DFT results

* HgSnS3 [P21/m]: HSE06 calculated minimum vertical gap between the valence and conduction bands 1.21 eV
* Cu2HgSiSeS3 [Cm]: r²SCAN lattice thermal conductivity κ_a at 300 K from r2SCAN BTE calculations 1.57 W/m·K, lattice contribution to the thermal conductivity along b at 300 K (Boltzmann transport, r2SCAN meta-GGA) 1.45 W/m·K, c-axis κ_lat at 300 K from first-principles Boltzmann transport (r²SCAN) 1.09 W/m·K, Λ at κ_cum/κ_L = 0.5 (r2SCAN phonon BTE, 300 K) 41.4 nm, isotope-pure κ_ph at T = 300 K, averaged over directions (BTE, r2SCAN) 1.30 W/m·K, relative weight of four-phonon processes in the scattering of heat-conducting phonons at 300 K (r2SCAN Boltzmann transport) 26.7 %
* Hf3GeO8 [I-42m]: r2SCAN+rVV10 cell volume per atom 10.7 Å³/atom
* SmCuS2 [P2_1/c]: r2SCAN+rVV10 mass density 6.06 g/cc, E_hull (compound itself excluded from the hull) -37 meV/atom
* Y2Al3 [Fdd2]: r²SCAN magnetization M 0.04 Bohr magnetons per atom
* Zn2Te3O8 [C2/c]: PBE0 magnetization M 0.00 Bohr magnetons per atom
* Ag2HgSiSe4 [Pmn2_1], (010) face: r²SCAN ionization potential (IP) 5.36 eV
* POBr3 [Pnma]: HSE06+D3 cell volume per atom 27.3 Å³/atom [experiment: volume = 29.13 Å³/atom (diffraction)]
* Ga2GeTe [I-42d], pair: Ge Te: a learned potential minimum MLIP antisite pair formation energy (cells relaxed with the MLIP, not with DFT) 0.63 eV, MLIP energy of the most stable alternative ordering relative to the crystal (smallest cells, or any cell if clearly below the crystal, relaxed with the MLIP but not DFT) 8 meV/atom
* rhombohedral holmium oxyfluoride: r²SCAN cell volume per atom 12.8 Å³/atom
* Lu2Ir3Si5 [Ibam]: linear response in r2SCAN λ_ep (r2SCAN) 0.55
* defect chalcopyrite mercury thiogallate, (102) face: r²SCAN γ_surf 0.52 J m-2
* TiO(SO4) [Pnma]: HSE06 calculated minimum vertical gap between the valence and conduction bands 3.71 eV
* MgCdSeS [P3m1]: Boltzmann equation in r2SCAN+rVV10 proportion of κ_L due to wave-like phonon tunnelling at 300 K (Boltzmann equation, r2SCAN) 0.71 %, κ_L anisotropy (max/min) at 300 K from the r²SCAN phonon BTE 1.45, smallest principal value of the lattice thermal conductivity tensor at 300 K from r²SCAN with van der Waals interactions 7.00 W/m·K, ⟨Γ/ω⟩ (phonon BTE, r2SCAN, 300 K) 1.49 %, Tr(κ_L)/3 at 300 K from DFT (r2SCAN) and the Boltzmann transport equation 9.04 W/m·K
* Zr5Al2C3 [R-3m], (01-12) face: r²SCAN γ_surf 1.80 J m-2
* MgAl2Te4 [I-4], (211) surface: r²SCAN γ_surf 0.45 J m-2
* Ta10Al6B [P-31m]: r²SCAN heat of formation -0.35 eV per atom
* C16 Zr2Ni: r²SCAN line resistivity at 8 nm linewidth and 300 K (square cross-section, r2SCAN with any spin-orbit coupling correction) 92.7 uOhm cm, Drude relaxation time at 300 K (r2SCAN, with any spin-orbit correction) 6.0 fs, r2SCAN Ziman electron-phonon resistivity at 77 K, SOC-corrected where applicable 15.70 uOhm cm, Drude plasma frequency from r2SCAN, SOC-corrected where applicable 3.07 eV, temperature coefficient of the phonon-limited resistivity at 300 K (r2SCAN, with any spin-orbit correction) 0.352 % per K, maximum-to-minimum directional resistivity ratio from r2SCAN with any spin-orbit coupling correction 1.39
* AgCd2BS4 [Pmn21], (010) surface: r²SCAN ionization potential (IP) 6.51 eV
* Ni34Mn3O40 [I4/mmm]: r2SCAN+U modulus of rigidity (G) 100 GPa, Young's modulus (Y) 256 GPa
* NaP4N7 [C2/c]: r²SCAN lattice thermal conductivity κ_a at 300 K from r2SCAN BTE calculations 12.20 W/m·K, lattice contribution to the thermal conductivity along b at 300 K (Boltzmann transport, r2SCAN meta-GGA) 17.35 W/m·K, c-axis κ_lat at 300 K from first-principles Boltzmann transport (r²SCAN) 29.00 W/m·K, Λ at κ_cum/κ_L = 0.5 (r2SCAN phonon BTE, 300 K) 84.6 nm, isotope-pure κ_ph at T = 300 K, averaged over directions (BTE, r2SCAN) 19.12 W/m·K, relative weight of four-phonon processes in the scattering of heat-conducting phonons at 300 K (r2SCAN Boltzmann transport) 10.8 %
* vanadium monoxide [Pmmn], temperature: 300, mass of: O, mass: 40.0: Boltzmann equation in the hybrid HSE06, with O's mass set to 40 (remark: without scattering by spins) HSE06 phonon thermal conductivity in the b direction at 300 K from Boltzmann transport theory with one element's mass artificially altered 65.29 W/m·K, lattice thermal conductivity along the c axis at 300 K (BTE, HSE06) with the atomic mass of one element altered 56.87 W/m·K
* SrLaCuSi3 [Fmmm]: r²SCAN width of the hyperbolic energy window 0.00 eV, chroma √(a*² + b*²) 5, CIELAB L* 72, redness (a*) -5, yellowness (b*) 1, minimum ħω_p over polarizations 2.08 eV
* Tb3Co2Zn3 [Cmcm], wavelength: 633, thickness: 10: r²SCAN minimum ħω_p over polarizations 1.75 eV, ratio of the second-largest to the largest principal plasma energy 0.63, reflectance (633 nm) 60 %, plasmonic figure of merit −ε′/ε″ at 633 nm 0.26, CIELAB L* 81, redness (a*) 1